zincblende cadmium selenide by bond-order (force field) -> cell volume per atom 28 Å^3/atom; vs experimental value: CdSe (P63mc): volume 28.05 Å³/atom (diffraction)
trigonal ordered In0.25Ga0.75Te0.5S0.5 (P3m1), 3 GPa by rVV10 -> cell volume per atom 26 Å^3/atom
orthorhombic At3 Br1 Hf4 N4 (Fmm2) by PET-MAD-S 1.6+D3(BJ) (machine-learned potential) -> cell volume per atom 24 Å^3/atom
Ba2Sn3O8 (C2/m), +1.5% biaxial strain in the (001) plane by rigid-ion Morse (force field) -> cell volume per atom 17 Å^3/atom
CsCl-type ruthenium aluminide, -3% uniaxial strain parallel to [111] by CHGNet 0.3.0 (machine-learned potential) -> cell volume per atom 13 Å^3/atom; vs experimental value: unstrained RuAl (Pm-3m): volume 13.39 Å³/atom (diffraction)
cubic Ag1 Cu1 Rh1 Ta1 (F-43m) by PET-OMat-S (machine-learned potential) -> cell volume per atom 15 Å^3/atom
WC-type niobium nitride, -1% uniaxial strain parallel to [11-20] by HSE06 hybrid DFT -> cell volume per atom 11 Å^3/atom; vs experimental value: unstrained NbN (P-6m2): volume 10.44 Å³/atom (diffraction)
trigonal ordered SnSSe0.5Te0.5 (P3m1) by r²SCAN+D3(BJ) -> cell volume per atom 26 Å^3/atom
rhombohedral I1 Li1 O6 Sr2 (R-3) by DFT-LDA -> cell volume per atom 12 Å^3/atom
trigonal C5 Si3 Ta2 (P3m1), -2.25% uniaxial strain parallel to [0001] by r2SCAN meta-GGA -> cell volume per atom 12 Å^3/atom
hexagonal Al3 Hf4 (P6/mmm) by DFT (PBEsol) -> cell volume per atom 19 Å^3/atom
rhombohedral Al1 B3 Ga1 N5 (R3m), 10 GPa by PET-MAD-S 1.6 (machine-learned potential) -> cell volume per atom 8 Å^3/atom
hexagonal As1 Cs1 Zn1 (P-6m2) by PBEsol+D3(BJ) -> cell volume per atom 28 Å^3/atom
orthorhombic Os1 Re1 (Pmma) by r2SCAN meta-GGA -> cell volume per atom 14 Å^3/atom
tetragonal Al1 Hf4 N4 (I4/m), 16 GPa by HSE06 hybrid DFT -> cell volume per atom 11 Å^3/atom
monoclinic Co1 Na2 O4 Sn1 (P2/m) by r2SCAN meta-GGA -> cell volume per atom 11 Å^3/atom
Lu2Pd2PBiO2 (P4mm) by r2SCAN meta-GGA -> cell volume per atom 18 Å^3/atom
trigonal As1 In4 N3 (P3m1) by PET-OMat-S (machine-learned potential) -> cell volume per atom 19 Å^3/atom
rhombohedral Hf2 S6 Ti1 (R-3) by vdW-DF2 -> cell volume per atom 23 Å^3/atom
monoclinic ordered KMgSb0.5P0.5 (P2_1/m), 2/2 SL by PET-OMAD-S (machine-learned potential) -> cell volume per atom 28 Å^3/atom
tetragonal In1 N1 Sc2 Y1 (P4/mmm), -0.75% uniaxial strain parallel to [110] by DFT (PBEsol) -> cell volume per atom 19 Å^3/atom
tetragonal Al6 Ba1 Cu1 (P4/mmm) by SOGGA -> cell volume per atom 20 Å^3/atom
rhombohedral F6 Fe1 In1 (R-3) by r²SCANh (remark: not the ground state) -> cell volume per atom 14 Å^3/atom
monoclinic C2 Sc2 Ti1 (C2/c) by r2SCAN meta-GGA -> cell volume per atom 14 Å^3/atom